| compound | space group | system | functional | remark | result | expt. |
|---|---|---|---|---|---|---|
| L12 trinickel silicide | - | - | r2SCAN+rVV10 | - | density of states within about 0.2 eV of the Fermi level 0.541 states/eV per atom; mean Fermi velocity 1.594 10⁵ m/s | - |
| rhombohedral Pt$_3$Ni$_5$ | No. 160 | (11-20) face, 6.6 Å film | DFT (PBEsol) | - | density of states within about 0.2 eV of the Fermi level 1.719 states/eV per atom; spin polarisation near the Fermi level -60.04 %; largest spin moment on one atom 0.882 μB | - |
| MnCo3Al4 | P4/mmm | (110) surface, 4.0 Å film | DFT (PBEsol) | - | density of states within about 0.2 eV of the Fermi level 1.186 states/eV per atom; largest spin moment on one atom 2.954 μB | - |
| Ag8In | I4/mmm | (100) surface, 8.7 Å film | r2SCAN+D3(BJ)-ATM | - | density of states within about 0.2 eV of the Fermi level 0.306 states/eV per atom | - |
| rhombohedral HfTi$_3$C$_2$N$_2$ | No. 160 | - | r2SCAN meta-GGA | - | density of states within about 0.2 eV of the Fermi level 0.318 states/eV per atom | - |
| TaMo2N3 | P-31m | (10-10) surface, 4.3 Å film | r2SCAN meta-GGA | - | density of states within about 0.2 eV of the Fermi level 0.491 states/eV per atom | - |
| tetragonal In$_2$GeSTe$_2$ | No. 107 | (100) face, 8.4 Å film | DFT (PBEsol) | doubtful | density of states within about 0.2 eV of the Fermi level 0.247 states/eV per atom | - |
| tetragonal Zr$_2$AuZn | No. 123 | (110) face, 8.7 Å film | r2SCAN meta-GGA | - | density of states within about 0.2 eV of the Fermi level 1.080 states/eV per atom | - |
| Nb2Mo3S7Se3 | Cm | sheet, 2 layers | SOGGA | - | density of states within about 0.2 eV of the Fermi level 0.292 states/eV per atom | - |
| tetragonal Ta$_2$Mo | No. 129 | - | DFT-LDA | - | density of states within about 0.2 eV of the Fermi level 0.906 states/eV per atom | - |
| Fe4Pt | I4/m | - | HSE06 hybrid DFT | - | density of states within about 0.2 eV of the Fermi level 0.351 states/eV per atom; spin polarisation near the Fermi level -41.34 %; largest spin moment on one atom 3.143 μB | - |
| monoclinic Co$_2$Pt$_2$Ni$_3$ | No. 12 | (100) face, 4.0 Å film | PBEsol+SOC | - | density of states within about 0.2 eV of the Fermi level 1.436 states/eV per atom; largest spin moment on one atom 1.931 μB; largest orbital moment on one atom, in size 0.138 μB | - |
| Zr$_3$Pt$_3$ZnAl$_2$ | - | slab cut parallel to the (010) plane, about 12 Å thick ({10-10} on the underlying hexagonal axes) | SCAN+rVV10 | - | density of states within about 0.2 eV of the Fermi level 0.609 states/eV per atom | - |
| SrRhZn | P4/nmm | (100) surface, 11.2 Å film | r2SCAN meta-GGA | doubtful | density of states within about 0.2 eV of the Fermi level 0.482 states/eV per atom | - |
| TaZn3 | P63/mmc | (0001) surface, 20.0 Å film | optB86b-vdW | doubtful | density of states within about 0.2 eV of the Fermi level 0.543 states/eV per atom | - |
| tetragonal DyAgTe$_2$ | No. 113 | - | DFT (PBEsol) | doubtful | density of states within about 0.2 eV of the Fermi level 1.415 states/eV per atom | - |
| tetragonal TiCo$_2$Sn | No. 123 | (110) face, 6.5 Å film | DFT-LDA | - | density of states within about 0.2 eV of the Fermi level 0.704 states/eV per atom; largest spin moment on one atom 0.001 μB | - |
| monoclinic Ca$_2$PtAu | No. 11 | (110) face, 10.2 Å film | HISS | - | density of states within about 0.2 eV of the Fermi level 0.296 states/eV per atom | - |
| orthorhombic manganese aluminum | No. 51 | (100) face, 8.5 Å film | HSE06 hybrid DFT | - | density of states within about 0.2 eV of the Fermi level 0.389 states/eV per atom; spin polarisation near the Fermi level -12.25 %; largest spin moment on one atom 3.885 μB | - |
| Sc3CoCu2 | P4/mmm | (110) surface, 8.9 Å film | HSE06 hybrid DFT | - | density of states within about 0.2 eV of the Fermi level 0.547 states/eV per atom; spin polarisation near the Fermi level 2.26 %; largest spin moment on one atom 1.714 μB | - |
| NaCl-type neptunium monosulfide | - | - | OFR2 | - | density of states within about 0.2 eV of the Fermi level 1.937 states/eV per atom; mean Fermi velocity 1.485 10⁵ m/s; spin polarisation near the Fermi level 65.88 %; largest spin moment on one atom 3.508 μB | ordered moment 0.9 μB (for Np) |
| La3RhAl3Ge2 | P-62m | - | r2SCAN meta-GGA | - | density of states within about 0.2 eV of the Fermi level 0.330 states/eV per atom | - |
| rhombohedral LaYSeS | No. 160 | (11-20) face, 8.0 Å film | DFT-LDA | - | density of states within about 0.2 eV of the Fermi level 0.657 states/eV per atom | - |
| orthorhombic Pd$_3$Sb$_2$ | No. 72 | (010) face, 5.4 Å film | HSE06 hybrid DFT | doubtful | density of states within about 0.2 eV of the Fermi level 0.553 states/eV per atom | - |
| orthorhombic MnNi$_5$ | No. 65 | (010) face, 20.9 Å film | r2SCAN meta-GGA | - | density of states within about 0.2 eV of the Fermi level 0.738 states/eV per atom; spin polarisation near the Fermi level -63.75 %; largest spin moment on one atom 3.612 μB | - |
| tetragonal Sn$_4$SbAs$_2$ | No. 121 | - | HSE12s | - | density of states within about 0.2 eV of the Fermi level 0.292 states/eV per atom | - |
| Pt2AuSn4 | R-3m | (0001) surface, 9.2 Å film | HSE06 hybrid DFT | - | density of states within about 0.2 eV of the Fermi level 0.513 states/eV per atom | - |
| tetragonal Ti$_2$Nb$_2$CN$_3$ | No. 123 | (110) face, 10.8 Å film | r2SCAN meta-GGA | - | density of states within about 0.2 eV of the Fermi level 0.395 states/eV per atom | - |
| orthorhombic Rb$_2$TiF$_5$ | No. 71 | (010) face, 15.8 Å film | DFT-LDA | - | density of states within about 0.2 eV of the Fermi level 0.526 states/eV per atom; spin polarisation near the Fermi level 96.80 %; largest spin moment on one atom 0.998 μB | - |
| hexagonal manganese monogermanide | No. 191 | (10-11) face, 10.8 Å film | r2SCAN+rVV10 | - | density of states within about 0.2 eV of the Fermi level 0.465 states/eV per atom; spin polarisation near the Fermi level -3.37 %; largest spin moment on one atom 3.712 μB | - |
| orthorhombic WCrB | No. 71 | (100) face, 4.6 Å film | HISS | - | density of states within about 0.2 eV of the Fermi level 0.351 states/eV per atom | - |
| tetragonal Rh$_2$CoAl$_3$ | No. 123 | (110) face, 8.3 Å film | HSE06 hybrid DFT | - | density of states within about 0.2 eV of the Fermi level 0.251 states/eV per atom; spin polarisation near the Fermi level -2.82 %; largest spin moment on one atom 1.535 μB | - |